Simulation summary

[PBE] Al1 Mg1 Ru1 Zr1 (space group F-43m, cubic): density of states within about 0.2 eV of the Fermi level = 0.738 states/eV per atom, mean Fermi velocity = 3.404 10⁵ m/s
[PBEsol] Mg2STe (space group P3m1), +1% biaxial strain in the (0001) plane: energy relative to the unstrained cell = 1.017 meV/atom, mean in-plane stress, positive in tension = 0.583 GPa
[MACE-MPA-0 (machine-learned potential)] Cr1 Ge1 Te3, two-dimensional crystal, both in-plane lattice constants changed by +2%: energy relative to the unstrained cell = 6.641 meV/atom, mean in-plane stress, positive in tension = 1.219 N/m
[r2SCAN] MgSnN2 (magnesium tin nitride) (space group R3m, rhombohedral) (remark: doubtful: the gap is so narrow that the bands may be crossed or inverted): theoretical band gap = 0.12 eV; vs lab value: MgSnN2 (alloy, Fm-3m): band gap = 2.3 eV
[PBEsol] Ge1 O4 Si1 (space group P21, monoclinic), (001) in-plane biaxial strain of +3%, no out-of-plane cell relaxation: mean electron mass = 0.56 m_e
[PBEsol+D3] 3R-copper indium oxide, under biaxial strain of -1.6% in the (11-20) plane: lowest optical phonon at the zone centre (negative if imaginary) = 112.0 cm⁻¹
[HSE06@PBE] beta-quartz germanium dioxide: theoretical band gap = 4.86 eV; vs lab value: GeO2 (rutile, P42/mnm): band gap = 4.68 eV (10 K, optical absorption)
[r2SCAN] Al2 In1 Sb3 (space group P3m1, trigonal): volume = 31.3 Å³/atom
[LDA (VWN)] Bi2 Ca1 Mg2 (space group P-3m1, trigonal), uniaxially strained by +3% along [0001]: theoretical smallest direct gap = 0.374 eV
[PBE] B1 Fe2 Ta1 Zr3 (space group Fd-3m, cubic): largest spin moment on one atom = 1.410 μB
[PBE] Sc3W3As2 (space group Amm2), at 2 GPa: density of states within about 0.2 eV of the Fermi level = 0.853 states/eV per atom
[PBEsol] Ca2 O6 Si1 Ti1 (space group P4/mmm, tetragonal), uniaxially strained by -0.5% along [110] (remark: doubtful): mean electron mass = 0.53 m_e
[PBE] Ga2 Se1 Te1, two-dimensional crystal (remark: without LO-TO splitting): top optical phonon = 290 cm-1
[PBE] Co1 Hf5 Sn3 (space group P63/mcm, hexagonal): volume = 20.6 Å³/atom
[PBEsol] In4Ga3PAs6 (space group R3m), -1.5% uniaxial strain along [0001]: energy relative to the unstrained cell = 1.897 meV/atom, uniaxial stress, positive in tension = -1.554 GPa
[vdW-DF-cx] AgNiAsCl (space group R3m), +1.5% biaxial strain in the (0001) plane: volume = 18.1 Å³/atom
[r2SCAN] Ge1 O8 Si3 (space group C2/m, monoclinic), under biaxial strain of +2% in the (100) plane: lowest optical phonon at the zone centre (negative if imaginary) = 232.8 cm⁻¹, mean electronic relative permittivity = 3.492, long-wavelength refractive index (mean over directions) = 1.869
[PET-OMat-S (machine-learned potential)] WN (space group P63mc), +2% uniaxial strain along [0001] (remark: doubtful): volume = 10.3 Å³/atom; vs lab value: unstrained WN (P-6m2): volume = 10.23 Å³/atom (diffraction)
[PET-OMat-S (machine-learned potential)] NbW2Mo (space group P4mm): bulk modulus = 252 GPa
[PBE] Ca1 O2 Sr1 (space group R-3m, rhombohedral): bulk modulus = 91 GPa
[PBE] SiC (silicon carbide) (space group Pm, monoclinic), at the lattice parameters of GeC: density of states within about 0.2 eV of the Fermi level = 0.240 states/eV per atom
[PBE] Ag2CuSn (space group Pmm2), +3% biaxial strain in the (010) plane: theoretical band gap = 0.00 eV
[rev-vdW-DF2] ReMoSSe3 (space group P3m1): energy of formation = -0.47 eV/atom
[PBE] Ba1 Ge1 Ni2 Sn1 (space group I4mm, tetragonal), uniaxially strained by +2% along [110]: density of states within about 0.2 eV of the Fermi level = 0.667 states/eV per atom, energy relative to the unstrained cell = 0.718 meV/atom, uniaxial stress, positive in tension = 0.571 GPa
[PBE+D3(BJ)] Mo1 S1 Te1 (space group P-3m1, trigonal), under biaxial strain of -1.5% in the (0001) plane: volume = 20.1 Å³/atom
[MACE-MPA-0 (machine-learned potential)] Cu2 Ni1 Se3 (space group P-6m2, hexagonal): volume = 19.7 Å³/atom
[PBE] S4 Sn1 Zr1, two-dimensional crystal: mean in-plane Young's modulus of the sheet = 57.81 N/m
[GW (G0W0@PBE)] GaAl2Sb3 (space group Imm2): theoretical band gap = 1.34 eV
[PBE] Al2 As1 P1 (space group R3m, rhombohedral): hole mass (harmonic mean over directions) = 0.318 m_e
[PBEsol] wurtzite zinc selenide (space group P63mc, hexagonal), under biaxial strain of +2% in the (0001) plane: lowest optical phonon at the zone centre (negative if imaginary) = 50.44 cm⁻¹
[PBEsol] KAsO2 (potassium arsenite) (space group Pbcm, orthorhombic), (100) in-plane biaxial strain of +2%, no out-of-plane cell relaxation: static permittivity = 7.8
[PBEsol] Lu2 Sc2 Si3 (space group P-6m2, hexagonal), at 6 GPa: lattice constant a = 4.384 Å, lattice constant c = 9.531 Å, density = 5.486 g/cm³, mean distance to the nearest neighbour = 2.556 Å, shortest distance from Si to its first shell of neighbours = 2.396 Å, longest distance from Si to its first shell of neighbours = 2.620 Å